{"compound": "NbOClBr2", "space_group": "C2", "system": "-0.8% uniaxial strain along [100]", "method": "r²SCAN+D3(BJ)", "unit cell dimension a [Å]": 12.90, "lattice parameter b [Å]": 3.900, "c [Å]": 11.24, "ρ_calc [g/cm³]": 4.025, "mean NN distance [Å]": 2.194, "shortest Nb–neighbor distance in the first coordination shell [Å]": 1.778}
{"compound": "GaAl5SbAs5", "space_group": "P3m1", "system": "-3% biaxial strain in the (0001) plane", "method": "HSE06", "unit cell dimension a [Å]": 3.942, "c [Å]": 20.37, "ρ_calc [g/cm³]": 4.246, "mean NN distance [Å]": 2.443, "shortest Ga–neighbor distance in the first coordination shell [Å]": 2.435, "distance from gallium to the furthest atom in its first coordination sphere [Å]": 2.460}
{"compound": "Cd2Be2S3Se", "space_group": "Amm2, No. 38", "system": "external pressure of 5 GPa", "method": "r²SCAN", "unit cell dimension a [Å]": 3.649, "lattice parameter b [Å]": 7.379, "c [Å]": 11.22, "ρ_calc [g/cm³]": 4.594, "mean NN distance [Å]": 2.220, "shortest S–neighbor distance in the first coordination shell [Å]": 2.112}
{"compound": "ordered InP0.5As0.5", "space_group": "C2/m, No. 12", "method": "PBEsol", "unit cell dimension a [Å]": 6.729, "lattice parameter b [Å]": 3.901, "c [Å]": 6.912, "ρ_calc [g/cm³]": 6.494, "mean NN distance [Å]": 2.752, "mean interatomic distance between arsenic and its 6 nearest neighbouring atoms [Å]": 2.828}
{"compound": "CdMgZnSSe2", "space_group": "Cc, No. 9", "system": "+1.5% axial strain in the [010] direction", "method": "r²SCAN", "unit cell dimension a [Å]": 7.091, "lattice parameter b [Å]": 12.51, "c [Å]": 7.079, "ρ_calc [g/cm³]": 4.378, "mean NN distance [Å]": 2.437, "shortest Zn–neighbor distance in the first coordination shell [Å]": 2.344}
{"compound": "Al3P2As", "space_group": "Imm2, No. 44", "method": "PBEsol", "unit cell dimension a [Å]": 3.916, "lattice parameter b [Å]": 11.74, "c [Å]": 5.535, "ρ_calc [g/cm³]": 2.842, "mean NN distance [Å]": 2.380, "shortest P–neighbor distance in the first coordination shell [Å]": 2.368}
{"compound": "CaCo2Si2", "space_group": "I4/mmm, No. 139", "system": "-2.4% equibiaxial strain in (001)", "method": "r²SCAN", "unit cell dimension a [Å]": 3.773, "c [Å]": 10.09, "ρ_calc [g/cm³]": 4.953, "mean NN distance [Å]": 2.377, "shortest Si–neighbor distance in the first coordination shell [Å]": 2.224, "distance from silicon to the furthest atom in its first coordination sphere [Å]": 2.224, "observed": "unstrained CaCo2Si2 (I4/mmm): a = 3.92, c = 9.92 Å"}
{"compound": "TiSnS4", "space_group": "P3m1, No. 156", "method": "r²SCAN+D3(BJ)", "unit cell dimension a [Å]": 3.544, "c [Å]": 11.75, "ρ_calc [g/cm³]": 3.830, "mean NN distance [Å]": 2.493, "shortest S–neighbor distance in the first coordination shell [Å]": 2.448, "distance from sulfur to the furthest atom in its first coordination sphere [Å]": 2.538}
{"compound": "MoP2", "space_group": "C2/m, No. 12", "method": "r²SCAN", "unit cell dimension a [Å]": 8.478, "lattice parameter b [Å]": 3.170, "c [Å]": 7.491, "ρ_calc [g/cm³]": 5.970, "mean NN distance [Å]": 2.391, "β (conventional cell) [°]": 119.2, "observed": "c = 7.472 Å (X-ray diffraction, on the paper's own axes)"}
{"compound": "ordered In0.5Al0.5P", "space_group": "P3m1, No. 156", "method": "r²SCAN", "unit cell dimension a [Å]": 4.008, "c [Å]": 6.609, "ρ_calc [g/cm³]": 3.680, "mean NN distance [Å]": 2.415, "shortest P–neighbor distance in the first coordination shell [Å]": 2.364, "distance from phosphorus to the furthest atom in its first coordination sphere [Å]": 2.559}
{"compound": "MgPtPd2", "space_group": "P4/mmm", "system": "+1% biaxial strain in the (001) plane", "method": "r²SCAN", "unit cell dimension a [Å]": 3.991, "c [Å]": 3.832, "ρ_calc [g/cm³]": 11.76, "mean NN distance [Å]": 2.767, "shortest Pt–neighbor distance in the first coordination shell [Å]": 2.767, "distance from platinum to the furthest atom in its first coordination sphere [Å]": 2.822}
{"compound": "AuSb", "space_group": "Cmcm, No. 63", "method": "r²SCAN", "unit cell dimension a [Å]": 5.264, "lattice parameter b [Å]": 7.918, "c [Å]": 4.792, "ρ_calc [g/cm³]": 10.60, "mean NN distance [Å]": 2.774}
{"compound": "Hf3TaRh2", "space_group": "P4/mmm, No. 123", "method": "PBEsol", "unit cell dimension a [Å]": 3.261, "c [Å]": 9.959, "ρ_calc [g/cm³]": 14.46, "mean NN distance [Å]": 2.818}
{"compound": "AuPS2", "space_group": "Cm", "system": "+0.8% uniaxial strain along [001]", "method": "HSE06+D3", "unit cell dimension a [Å]": 11.63, "lattice parameter b [Å]": 3.575, "c [Å]": 4.346, "ρ_calc [g/cm³]": 5.484, "mean NN distance [Å]": 2.081, "shortest S–neighbor distance in the first coordination shell [Å]": 1.924}
{"compound": "ZrIn2Ga", "space_group": "I4/mmm, No. 139", "method": "r²SCAN", "unit cell dimension a [Å]": 4.107, "c [Å]": 9.781, "ρ_calc [g/cm³]": 7.862, "mean NN distance [Å]": 2.904}
{"compound": "NbPd2", "space_group": "Immm, No. 71", "system": "external pressure of 4 GPa", "method": "r²SCAN", "unit cell dimension a [Å]": 2.805, "lattice parameter b [Å]": 3.912, "c [Å]": 8.360, "ρ_calc [g/cm³]": 11.07, "mean NN distance [Å]": 2.781, "shortest Pd–neighbor distance in the first coordination shell [Å]": 2.781}